## BaPbSn2O6(100) [I-42m], 8.8 Å film
DFT-PBEsol results
theoretical band gap: 0.98 eV

## β-ZrNCl, 2D sheet, 1 layer
DFT-HSE06 results
theoretical band gap: 2.94 eV
observed: bulk ZrNCl (R-3m): band gap = 2.5 eV

## zinc-blende GaN(110) [F-43m], 8.1 Å film
HSE06@PBE results
theoretical band gap: 2.75 eV
observed: bulk GaN (β, F-43m): band gap = 3.23 eV (300 K, direct)

## CdZnS2 [R3m], (11-20) surface, 7.9 Å film
HSE06@PBE results
theoretical band gap: 2.99 eV

## CsCl-type MgPd(110), 6.8 Å film
DFT-PBE results
theoretical band gap: 0.00 eV

## CdInGaSe4 [I-4]
HSEsol results
theoretical band gap: 1.84 eV

## zinc-blende AlP(110) [F-43m], 7.8 Å film
PBE+D3(BJ) results
theoretical band gap: 1.38 eV
observed: bulk AlP (zincblende, F-43m): band gap = 2.41 eV (300 K, indirect)

## Al2GeSiO7(010) [Cm], 11.8 Å film
DFT-r2SCAN results
theoretical band gap: 3.67 eV

## KInTe2 [I4/mcm], (101) surface, 11.3 Å film
HSE06@PBE results
theoretical band gap: 1.97 eV

## Hg2ZnTe3 [Imm2]
PBEsol+D3 results
theoretical band gap: 0.25 eV

## WNi(110) [P4/mmm], 7.5 Å film
DFT (LDA) results
theoretical band gap: 0.00 eV

## Nb2CN [P4/mmm], (110) surface, 8.8 Å film
DFT-PBEsol results
theoretical band gap: 0.00 eV

## alpha-SnO, 2D sheet, 1 layer
PBE+D3(BJ) results
theoretical band gap: 3.03 eV
observed: SnO (P4/nmm): optical gap = 4.2 eV (nanostructure, 1 layer, electron energy-loss onset)

## InScO3 [C2/m]
GLLB-SC results
theoretical band gap: 5.50 eV

## WReS4 [C2/m]
DFT (LDA) results
theoretical band gap: 0.00 eV

## Ga2TeSe [P-3m1], sheet, 1 layer
HSE06@PBE results
theoretical band gap: 1.93 eV
observed: GaTe0.5Se0.5 (alloy, monoclinic, C2/m): band gap = 1.8 eV (nanostructure, photoluminescence)

## D022-TiGa3 [I4/mmm], (100) surface, 3.8 Å film
SCAN results
theoretical band gap: 0.00 eV
observed: bulk TiGa3 (tetragonal, I4/mmm): band gap = 0 eV (a metal, no gap)

## SnPtS4 [C2/m], sheet, 4 layers
HSE06@PBE results
theoretical band gap: 1.60 eV

## Nb5CN4(110) [I4/m], 19.7 Å film
DFT-PBEsol results
theoretical band gap: 0.00 eV

## Zn2SSe [P3m1], (11-20) surface, 7.9 Å film
GLLB-SC results
theoretical band gap: 3.98 eV

## WTiO4(100) [I-4m2], 7.9 Å film
PBEsol+U results
theoretical band gap: 0.00 eV

## LiZnP [F-43m]
HSE06@PBE results
theoretical band gap: 1.98 eV
observed: band gap = 2.04 eV (optical measurement at room temperature)

## Be3ZnS2Se2 [R3m], (11-20) surface, 3.6 Å film
DFT-HSE06 results
theoretical band gap: 4.75 eV

## anatase TiO2 [I41/amd]
DFT-HSE06 results
theoretical band gap: 3.62 eV
observed: band gap = 3.2 eV (anatase, bulk)